Simulation summary

Crystal & Symmetry & System & Functional & Result & experimental value \\
\hline
USb2 & P4/nmm & +1.5% uniaxial strain along [110], other dimensions held & GGA-PBEsol & density of states within about 0.4 eV of the Fermi level 2.180 states/eV per atom; largest spin moment on one atom 1.798 μB; energy relative to the unstrained cell 3.192 meV/atom; uniaxial stress, positive in tension 2.607 GPa & unstrained USb2 (P4/nmm): ordered moment = 1.9 μB (single crystal, for U, elastic neutron scattering) \\
Hf$_{3}$TiTa$_{4}$Si$_{4}$ & Amm2 & uniaxial [010] strain of -2% & GGA-PBEsol & density of states within about 0.4 eV of the Fermi level 0.496 states/eV per atom; energy relative to the unstrained cell 7.984 meV/atom; uniaxial stress, positive in tension -7.547 GPa & - \\
Sc$_{2}$CrNi$_{9}$ & P4/mmm & uniaxial [001] strain of +1% & PBEsol+SOC & density of states within about 0.4 eV of the Fermi level 0.858 states/eV per atom; largest spin moment on one atom 1.162 μB; largest orbital moment on one atom, in size 0.012 μB & - \\
Zr2Nb2AlGa & P4/nmm & - & GGA-PBEsol & density of states within about 0.4 eV of the Fermi level 0.844 states/eV per atom & - \\
TaNb$_{2}$WCo$_{8}$ & P3m1 & - & HISS & density of states within about 0.4 eV of the Fermi level 0.630 states/eV per atom & - \\
Pd$_{2}$SbTe$_{3}$ & P$\bar{3}$m1 & - & TPSS & density of states within about 0.4 eV of the Fermi level 0.483 states/eV per atom & - \\
SrIrRhO$_{6}$ & P$\bar{3}$1c & - & optB88-vdW & density of states within about 0.4 eV of the Fermi level 0.681 states/eV per atom; spin polarisation near the Fermi level 7.85 %; largest spin moment on one atom 0.733 μB & - \\
Ag2ZnAlTe4 & C2 & - & HSE & density of states within about 0.4 eV of the Fermi level 0.478 states/eV per atom & - \\